How well do first-principles methods describe In2Se3 (R-3m)?

Volume: lab: 27.85 Å³/atom (diffraction) | calculated: HSE06+D3 24.13 Å³/atom
Band gap: lab: 1.31 eV (β) | calculated: HSE06+D3 0.40 eV
Direct gap: lab: 1.16 eV (smallest direct gap, β, in the basal plane, 300 K, optical absorption) | calculated: HSE06+D3 0.94 eV